Calculated properties

[r2SCAN] ordered Sc0.5Al0.5N in P3m1 (remark: doubtful): mean electron effective mass = 0.79 m_e
[PBE+rVV10L] CsCl-type SiRu in Pm-3m: density of states within about 0.2 eV of the Fermi level = 0.148 states/eV per atom
[HSE06@PBE] AlInO3 in R3c: theoretical band gap = 4.3 eV
[PET-OMat-S+D3(BJ) (machine-learned potential)] In2GaSe3 in C2/m: formation energy = -0.5 eV/atom
[PET-OMat-S (machine-learned potential)] La2ScAlO6 in I4/m: volume = 12 Å³/atom
[LDA] GeSi2O6 in C222: theoretical smallest direct gap = 4.196 eV
[SevenNet-l3i5 (machine-learned potential)] ScGaSnO5 in P2/m: volume = 13 Å³/atom
[PBE] Al3P2As in P3m1: elastic constant C13 = 39.12 GPa, elastic constant C33 = 153.6 GPa, elastic constant C44 = 39.11 GPa, Poisson's ratio (Hill average) = 0.259, Vickers hardness (empirical estimate) = 6.695 GPa, longitudinal speed of sound in a polycrystal = 7.020 km/s
[PBE+D3] Cs2LiSbCl6 in P4/mmm, P4/mmm chemical order, 33% hetero-pairs: volume = 31 Å³/atom
[PBEsol] CSi7 in Amm2: lowest optical phonon at the zone centre (negative if imaginary) = 83.64 cm⁻¹
[optB88-vdW] CuAu-ordered Ga0.5In0.5P: volume = 24 Å³/atom
[PBE] ordered In0.8Ga0.2Sb in Cm, biaxial ε∥ = +2.4%, (001) plane: volume = 36 Å³/atom
[PBE] ordered Ta0.5Nb0.5N in P4/mmm: mean Fermi velocity = 8.207 10⁵ m/s
[PBE] M'-YTaO4 in P2/c, -2.4% biaxial strain in the (001) plane, other dimensions held: mean distance to the nearest neighbour = 1.976 Å, shortest distance from Ta to its first shell of neighbours = 1.874 Å, longest distance from Ta to its first shell of neighbours = 2.226 Å
[r2SCAN] V2Nb3Ta2C7 in R3m, under uniaxial strain of -3% in the [0001] direction: mean transverse strain = 0.838 %
[PBE] CaCd2As2 in P-3m1: lattice constant a = 4.452 Å, lattice constant c = 7.228 Å, density = 5.552 g/cm³, mean distance to the nearest neighbour = 2.807 Å, shortest distance from As to its first shell of neighbours = 2.739 Å, longest distance from As to its first shell of neighbours = 3.081 Å; vs experiment: a = 4.391, c = 7.184 Å, density 5.74 g/cm³ (CaAl2Si2 type, X-ray density, X-ray diffraction)
[LDA] alpha-GaPO4 in P3121, +1.2% biaxial strain in the (0001) plane (remark: doubtful): hole mass (harmonic mean over directions) = 7.761 m_e
[PET-OMat-S (machine-learned potential)] WVO4 in I-4m2, initial structure: F222: volume = 13 Å³/atom
[PET-MAD-S 1.6 (machine-learned potential)] Bi3Sb5 in Cm: volume = 34 Å³/atom
[PBE] MnCoPdNi in Pmmm, biaxial ε∥ = -1%, (100) plane: lattice constant a = 3.733 Å, lattice constant b = 3.678 Å, lattice constant c = 3.680 Å, density = 9.169 g/cm³, mean distance to the nearest neighbour = 2.601 Å, shortest distance from Mn to its first shell of neighbours = 2.601 Å
[PET-OMat-S (machine-learned potential)] RhCu3 in Cmmm: lowest optical phonon at the zone centre (negative if imaginary) = 83.23 cm⁻¹
[mBJ] Mg3Y2As4 in P-43m: hole mass (harmonic mean over directions) = 0.608 m_e
[PBEsol] LiBaP in P-6m2, with the lattice vectors of LiBaAs: mean distance to the nearest neighbour = 2.878 Å, mean distance from the P site to its 3 nearest neighbours = 2.594 Å
[r2SCAN] ordered HfGe0.5Si0.5O4 in C2/m: volume = 10 Å³/atom
[GFN1-xTB (tight binding)] AlB3N3P in Cm: mean electron effective mass = 1.07 m_e
[r2SCAN] Mg3Si2GeP6 in P31m: volume = 22 Å³/atom
[PBEsol] InGaN2 in P3m1: elastic constant C33 = 309.2 GPa, elastic constant C44 = 60.14 GPa, Poisson's ratio (Hill average) = 0.299, Vickers hardness (empirical estimate) = 10.80 GPa, longitudinal speed of sound in a polycrystal = 6.151 km/s, transverse speed of sound in a polycrystal = 3.295 km/s
[PBEsol] MnCo3 in P4/mmm: density = 8.767 g/cm³, mean distance to the nearest neighbour = 2.418 Å, lattice constant a = 2.775 Å, lattice constant c = 5.698 Å, mean distance from the Co site to its 8 nearest neighbours = 2.420 Å
[SevenNet-l3i5 (machine-learned potential)] Bi2ScFeO6 in R3: elastic constant C44 = 43.50 GPa, Poisson's ratio (Hill average) = 0.307, longitudinal speed of sound in a polycrystal = 4.644 km/s, transverse speed of sound in a polycrystal = 2.451 km/s, elastic Debye temperature = 343.0 K
[GFN1-xTB (tight binding)] ordered W0.5Mo0.5SSe in P3m1, under uniaxial strain of +1% in the [11-20] direction: energy relative to the unstrained cell = 0.872 meV/atom, uniaxial stress, positive in tension = 1.517 GPa
[rev-vdW-DF2] ordered Cd0.5Mg0.5O in P4/nmm: volume = 14 Å³/atom
[MACE-MPA-0 (machine-learned potential)] RuCoNiSi6 in P3m1, +1.5% biaxial strain in the (0001) plane: volume = 14 Å³/atom